r²SCAN predicts that Y incorporated on the Zn sublattice (Y$_\text{Zn}$) (site 4 of 5) in CdZn$_{5}$O$_{6}$ [Pm] (site fraction 1/10) has a lattice constant a of 5.766 Å, a lattice constant b of 3.301 Å, a c of 8.204 Å, an average bond length at the dopant site (4 nearest neighbors) of 2.132 Å and a ΔV$_{atom}$/V$_{atom}$ of 4.502 %.
r²SCAN gives SnPt$_{15}$Al$_{8}$ [Cm] a lattice constant a of 10.82 Å, a lattice constant b of 8.215 Å and a c of 9.625 Å.
r²SCAN+D3(BJ) predicts that VWS2Se2 [P3m1, #156] has a lattice constant a of 3.239 Å and a c of 25.08 Å.
r²SCAN gives AgCuAl$_{3}$ [I4mm] a lattice constant a of 2.794 Å, a c of 19.34 Å, a crystallographic density D$_{x}$ of 5.550 g/cm³, an average distance from each atom to its closest neighbor of 2.675 Å and a smallest interatomic separation of 2.585 Å.
PBEsol gives Mo$_{6}$CoAg [Pm-3] a lattice constant a of 4.912 Å.
r²SCAN predicts that Ag substituting for Pd (site 1 of 2) in Sr8Pd5Au [I-4] (20% Ag) has a lattice constant a of 9.522 Å, a c of 9.429 Å, an average bond length at the dopant site (8 nearest neighbors) of 3.348 Å and a ΔV$_{atom}$/V$_{atom}$ of 2.473 %.
PBEsol predicts that Cd incorporated on the Li sublattice (Cd$_\text{Li}$) (site 2 of 2) in Li$_{2}$ScRhO$_{4}$ [P2/m] (site fraction 1/8) has a lattice constant a of 5.045 Å, a lattice constant b of 3.114 Å, a c of 5.349 Å, an average bond length at the dopant site (6 nearest neighbors) of 2.250 Å and a ΔV$_{atom}$/V$_{atom}$ of 5.380 %.
r²SCAN gives TiCo15Al16 [Fm-3m] (remark: doubtful) a lattice constant a of 11.44 Å.
r²SCAN predicts that Al substituting for Co in B20 CoSi [P213] (3.12% Al) has a lattice constant a of 4.398 Å, an average bond length at the dopant site (13 nearest neighbors) of 2.551 Å and a ΔV$_{atom}$/V$_{atom}$ of 1.066 %.
r²SCAN gives CaY$_{2}$Cu [P4/mmm] a lattice constant a of 3.541 Å and a c of 9.311 Å.
r²SCAN gives HfGaAl$_{2}$ [I4/mmm] a lattice constant a of 3.886 Å and a c of 9.005 Å.
r²SCAN predicts that Li incorporated on the Pd sublattice (Li$_\text{Pd}$) in Sc$_{4}$RhPd$_{2}$In [R-3m] (site fraction 1/8) has a lattice constant a of 4.737 Å, a c of 23.18 Å, an average bond length at the dopant site (14 nearest neighbors) of 3.112 Å and a ΔV$_{atom}$/V$_{atom}$ of 0.540 %.
r²SCAN predicts that MgVO$_{2}$ [C2/m] has a lattice constant a of 5.067 Å, a lattice constant b of 3.023 Å and a c of 5.289 Å.
HSE06 predicts that Bi incorporated on the Te sublattice (Bi$_\text{Te}$) in Rb$_{2}$Cu$_{2}$HfTe$_{4}$ [C222] (site fraction 1/16) has a lattice constant a of 6.282 Å, a lattice constant b of 14.96 Å, a c of 6.281 Å, an average bond length at the dopant site (3 nearest neighbors) of 2.765 Å and a ΔV$_{atom}$/V$_{atom}$ of 0.256 %.
r²SCAN predicts that MgLa$_{2}$Y [I-4m2] has a lattice constant a of 5.033 Å, a c of 10.28 Å, a crystallographic density D$_{x}$ of 4.987 g/cm³, an average distance from each atom to its closest neighbor of 3.559 Å and a smallest interatomic separation of 3.559 Å.
r²SCAN gives Sb incorporated on the Si sublattice (Sb$_\text{Si}$) in α-Ti$_{3}$C$_{2}$Si (site fraction 1/8) a lattice constant a of 3.076 Å, a c of 17.79 Å, an average bond length at the dopant site (6 nearest neighbors) of 2.782 Å and a ΔV$_{atom}$/V$_{atom}$ of 1.219 %.
r²SCAN gives Sr$_{2}$NiCuAs$_{2}$ [P-6m2] a lattice constant a of 4.139 Å and a c of 8.867 Å.
r²SCAN predicts that Ta incorporated on the Cu sublattice (Ta$_\text{Cu}$) in stannite Cu$_{2}$HgGeS$_{4}$ (site fraction 1/8) has a lattice constant a of 5.469 Å, a c of 11.12 Å, an average bond length at the dopant site (4 nearest neighbors) of 2.313 Å and a ΔV$_{atom}$/V$_{atom}$ of 4.436 %.
r²SCAN predicts that V$_{6}$GaPd [Pm-3] has a lattice constant a of 4.772 Å, a crystallographic density D$_{x}$ of 7.363 g/cm³, an average distance from each atom to its closest neighbor of 2.451 Å and a mean bond length at the Pd site for 12-fold coordination of 2.666 Å.
r²SCAN gives Cd incorporated on the In sublattice (Cd$_\text{In}$) (site 1 of 3) in In$_{3}$Ga$_{2}$P$_{5}$ [Cm] (site fraction 1/9) a lattice constant a of 13.39 Å, a lattice constant b of 4.014 Å, a c of 9.924 Å, an average bond length at the dopant site (4 nearest neighbors) of 2.540 Å and a ΔV$_{atom}$/V$_{atom}$ of -0.160 %.
r²SCAN predicts that Ca incorporated on the Na sublattice (Ca$_\text{Na}$) in NaGeP [R3m] (site fraction 1/16) has a lattice constant a of 3.645 Å, an average bond length at the dopant site (14 nearest neighbors) of 3.382 Å and a ΔV$_{atom}$/V$_{atom}$ of -0.066 %.
r²SCAN gives Te incorporated on the P sublattice (Te$_\text{P}$) (4-fold site) in RbZn$_{4}$P$_{3}$ [R-3m] (site fraction 1/12) a lattice constant a of 4.093 Å, a c of 34.95 Å, an average bond length at the dopant site (4 nearest neighbors) of 2.688 Å and a ΔV$_{atom}$/V$_{atom}$ of 2.533 %.
HSE06 gives MgBiS$_{2}$Br [C2/m] a lattice constant a of 12.77 Å, a lattice constant b of 3.920 Å, a c of 9.627 Å, a crystallographic density D$_{x}$ of 5.200 g/cm³, an average distance from each atom to its closest neighbor of 2.587 Å and an angle between the a and c axes of the conventional cell of 91.56 deg.
r²SCAN predicts that Ta incorporated on the Zr sublattice (Ta$_\text{Zr}$) in Zr$_{4}$NiCu [I422] (site fraction 1/16) has a lattice constant a of 6.556 Å, a c of 5.140 Å, an average bond length at the dopant site (15 nearest neighbors) of 3.127 Å and a ΔV$_{atom}$/V$_{atom}$ of -1.204 %.
r²SCAN predicts that Na substituting for Pb (site 5 of 5) in Pb5Sn2Se2Te5 [Cm] (1 in 15) has a lattice constant a of 7.751 Å, a lattice constant b of 4.511 Å, a c of 25.97 Å, an average bond length at the dopant site (6 nearest neighbors) of 3.242 Å and a ΔV$_{atom}$/V$_{atom}$ of -0.810 %.
r²SCAN gives Te incorporated on the S sublattice (Te$_\text{S}$) (site 2 of 2) in Cd$_{2}$SSe [Pmm2] (site fraction 1/6) a lattice constant a of 4.291 Å, a lattice constant b of 12.88 Å, a c of 6.056 Å, an average bond length at the dopant site (4 nearest neighbors) of 2.789 Å and a ΔV$_{atom}$/V$_{atom}$ of 2.859 %.
PBEsol gives Hf incorporated on the U sublattice (Hf$_\text{U}$) in hexagonal uranium(V,VI) oxide (Hf doping level: 16.7%) a lattice constant a of 6.674 Å, a c of 4.089 Å, an average bond length at the dopant site (6 nearest neighbors) of 2.144 Å and a ΔV$_{atom}$/V$_{atom}$ of -2.477 %.
PBEsol gives Ag incorporated on the Ni sublattice (Ag$_\text{Ni}$) (9-fold site) in GdNiZn [P31m] (site fraction 1/9) a lattice constant a of 6.971 Å, a c of 3.788 Å, an average bond length at the dopant site (9 nearest neighbors) of 2.883 Å and a ΔV$_{atom}$/V$_{atom}$ of 2.177 %.
r²SCAN predicts that Zr incorporated on the Mo sublattice (Zr$_\text{Mo}$) (site 2 of 2) in β′-molybdic oxide (site fraction 1/8) has a lattice constant a of 7.425 Å, a lattice constant b of 7.752 Å, a c of 10.79 Å, an average bond length at the dopant site (4 nearest neighbors) of 2.046 Å and a ΔV$_{atom}$/V$_{atom}$ of 5.150 %.
r²SCAN predicts that In$_{2}$Ga$_{2}$PSb$_{3}$ [Pmm2] has a lattice constant a of 4.346 Å, a lattice constant b of 4.378 Å and a c of 12.41 Å.
HSE06 gives K$_{3}$NbO$_{2}$S$_{2}$ [Fmm2] a lattice constant a of 9.357 Å, a lattice constant b of 10.36 Å, a c of 9.155 Å, a crystallographic density D$_{x}$ of 2.292 g/cm³, an average distance from each atom to its closest neighbor of 2.290 Å and a mean S NN distance of 2.341 Å.
When Sr3Si2As4 (C2/c) is measured, a = 9.205, b = 16.83, c = 7.376 Å (diffraction structure determination, on the paper's own axes). r²SCAN predicts that Sr$_{3}$Si$_{2}$As$_{4}$ [C2/c] has a lattice constant a of 9.244 Å, a lattice constant b of 16.91 Å, a c of 7.418 Å, a crystallographic density D$_{x}$ of 4.203 g/cm³, an average distance from each atom to its closest neighbor of 2.616 Å and an angle between the a and c axes of the conventional cell of 122.5 deg.